## CrGaIrRu, (110) film, ~10 Å thick, outermost Cr replaced by V
PBEsol results
magnetic moment per atom: 0.30 μB/atom

## monoclinic In₂S₇Sn₃ in P2₁/m, monoclinic, neutral missing Sn atom (site 2 of 3), 48-atom cell, μ_i = μ_i(pure element)
MS1 results
remark: doubtful: it includes the strain energy of another functional's geometry
ΔE_f: 1.11 eV

## tetragonal NbPdTa in P4/nmm, tetragonal, (100) slab, d_slab = 4.9 Å
HSE06 results
calculated E_g: 0.00 eV

## europium orthochromite (CrEuO₃), (001) slab, d_slab = 8.0 Å
CHGNet 0.3.0 (machine-learned potential) results
remark: not the ground state
γ_surf: 0.84 J/m²

## Bi3SbSeTe5 in Cm, neutral Bi vacancy (site 1 of 3), 30-atom cell
HSE06+D3(BJ) results
remark: doubtful
calculated largest eigenvalue gap in the neighborhood of the Fermi level: 0.488 eV
net spin magnetic moment per cell: 0.000 Bohr magnetons
highest spin moment of any atom: 0.000 Bohr magnetons

## cubic MgPt₂Y in Fm3̄m, cubic, (110) slab, d_slab = 9.4 Å
r2SCAN+SOC results
work function Φ: 3.39 eV

## In4Ga2Sb5P in C2
PET-OMat-S (machine-learned potential) results
atomic volume: 26.2 A^3/atom

## monoclinic In₅Pd₆Zn in C2/m, monoclinic
BEEF-vdW results
remark: doubtful: it includes the strain energy of another functional's geometry
formation energy from the elements: -0.46 eV/atom

## beta-bismuth niobate, Si atom occupying a Bi lattice site (6-fold site), on 1 of 4 sublattice sites
DSH results
calculated largest eigenvalue gap in the neighborhood of the Fermi level: 2.581 eV
calculated HOMO-LUMO gap: 2.581 eV
net spin magnetic moment per cell: 1 Bohr magnetons
highest spin moment of any atom: 0.148 Bohr magnetons
experimental value: BiNbO4 (P-1): optical gap 3.36 eV (at an unstated temperature, by diffuse reflectance, on a polycrystal)

## MnPtF6 in R-3, (10-10) surface, 4.5 Å film
HSE06 results
remark: not the ground state
EA: 6.94 eV

## rhombohedral BiLaTeY in R3m, rhombohedral
LDA results
D(E) averaged from about 0.2 eV below to about 0.2 eV above E_F: 0.429 states/eV per atom
⟨v_F⟩: 6.424 10⁵ m/s

## CaSnO3 in R-3, Au substituting for Sn, 12.5% Au
r²SCAN results
net spin magnetic moment per cell: 1 Bohr magnetons
highest spin moment of any atom: 0.356 Bohr magnetons

## Zr3Sc5Pb8 in Cm
r²SCAN results
D(E) averaged from about 0.4 eV below to about 0.4 eV above E_F: 0.549 states/eV per atom
alloy formation enthalpy from the Pnma parent compounds ScPb and ZrPb: -3.481 meV atom⁻¹

## monoclinic Ta₁₀W in C2/m, monoclinic, (100) slab, d_slab = 17.5 Å
r²SCAN results
average nearest-neighbor distance ⟨d_NN⟩: 2.756 angstrom
extent of the slab's atomic coordinates along the surface normal: 16.70 angstrom
closest atom–atom distance: 2.611 angstrom

## monoclinic ISbZn in P2₁/m, monoclinic
rev-vdW-DF2 results
photon energy at which the absorption coefficient reaches 10 μm⁻¹: 1.742 eV
reflectance R at λ = 589 nm: 31.21 %
n(589 nm): 3.400
imaginary refractive index (589 nm): 0.641
n(193 nm): 1.374
imaginary refractive index (193 nm): 1.508

## tetragonal CaIr₂Sn₂ in P4/nmm, tetragonal, (110) slab, d_slab = 8.7 Å
r²SCAN results
D(E) averaged from about 0.2 eV below to about 0.2 eV above E_F: 0.512 states/eV per atom